First-principles data

* MgTi<sub>2</sub> (space group I4/mmm, tetragonal): MS0 volume 18.9 Å³/atom
* ScYC (space group P2/m, monoclinic), +0.8% uniaxial strain along [010]: DFT-HSE06 volume 20.4 Å³/atom
* K2TlTaSe4 (space group I-42m), -2.4% biaxial strain in the (001) plane: r2SCAN+D3(BJ)+SOC volume 29.7 Å³/atom
* Pd5Ge (space group C2/m): DFT-HSE06 volume 14.9 Å³/atom
* cadmium(II) selenide (CdSe) (space group P4<sub>2</sub>/mnm, tetragonal): bond-order (force field) volume 29.4 Å³/atom; vs observed: CdSe (P63mc): volume = 28.05 Å³/atom (diffraction)
* Ta2WTi (space group Fm-3m): PET-OMat-S (machine-learned potential) volume 17.3 Å³/atom
* Al<sub>2</sub>Ni<sub>3</sub>Ca (space group P6/mmm, hexagonal): DFT-PBEsol volume 14.7 Å³/atom
* Nb<sub>2</sub>Ta (space group Cmcm, orthorhombic): r2SCAN+SOC volume 18.0 Å³/atom